Formula  Space group  Case  Theory  Volume per atom [Å³ per atom]  measured
hexagonal PtS2  P6_3mc  under biaxial strain of -0.8% in the (0001) plane  LDA  18  unstrained PtS2 (P-3m1): volume = 18.26 Å³/atom (diffraction)
orthorhombic Nb2Ta2CN2  Imm2  -  HSE03  12  -
orthorhombic Y2Zr2PbSb  Imma  -  GAM  27  -
AgAl3  Pmmm  -  HSE06  17  -